With GGA-PBEsol, we obtain for RbSc2Cl7 in Cmmm (-3% biaxial strain in the (001) plane) a strain energy per atom of 16.03 meV per atom and an average in-plane stress (tensile positive) of -3.580 GPa.
With PBEsol+U, we obtain for copper thallium selenide (CuTlSe2) in I-42d a mean atomic volume of 25.3 Å^3/atom. In experiments on it, the volume is 24.81 Å³/atom (diffraction).